First-principles data

According to PET-MAD-S 1.6 (machine-learned potential), TaTi3Si4 (Pmmm) (remark: without LO-TO splitting) has a top optical phonon of 409 cm-1. At the DFT (PBEsol) level, WO3 (Pm-3m) (+1.5% biaxial strain in the (001) plane) (remark: without LO-TO splitting) shows a top optical phonon of 568 cm-1. According to MACE-MPA-0+D3(BJ) (machine-learned potential), Hf₂ZrSSe₅ (P3m1) (ε_biax = +1.6% in the (0001) plane) (remark: without LO-TO splitting) has a top optical phonon of 292 cm-1. At the PET-OMat-S (machine-learned potential) level, VMoGeSi3 (Amm2) (remark: without LO-TO splitting) shows a top optical phonon of 362 cm-1. According to DFT (PBEsol), wurtzite AlAs (P6₃mc) (remark: without LO-TO splitting) has a top optical phonon of 357 cm-1. In experiments on AlAs (zinc blende, F-43m), the highest zone-centre phonon is 363 cm⁻¹ (Raman). At the PBE+D3(BJ) level, HfSnS4 (P-3m1) (at 1 GPa) (remark: without LO-TO splitting) shows a top optical phonon of 360 cm-1. According to PET-OMat-S (machine-learned potential), TiNbPt₄Al₂ (P4/mmm) (remark: without LO-TO splitting) has a top optical phonon of 313 cm-1. At the CHGNet 0.3.0 (machine-learned potential) level, WMo (Cmmm) (+2.4% biaxial strain in the (100) plane) (remark: without LO-TO splitting) shows a top optical phonon of 141 cm-1. At the MACE-MPA-0 (machine-learned potential) level, BaSrZr2O6 (Amm2) (started as Amm2) (remark: without LO-TO splitting) shows a top optical phonon of 748 cm-1. At the PBE+D3 level, cubic CsPbF3 (Pm-3m) (remark: doubtful; without LO-TO splitting) shows a top optical phonon of 182 cm-1. At the PET-OMat-S (machine-learned potential) level, Li₂IrWO₆ (R3̄) (remark: without LO-TO splitting) shows a top optical phonon of 825 cm-1. According to r2SCAN meta-GGA, HfSiSe (P4/nmm) (-1% biaxial strain in the (001) plane) (remark: without LO-TO splitting) has a top optical phonon of 334 cm-1.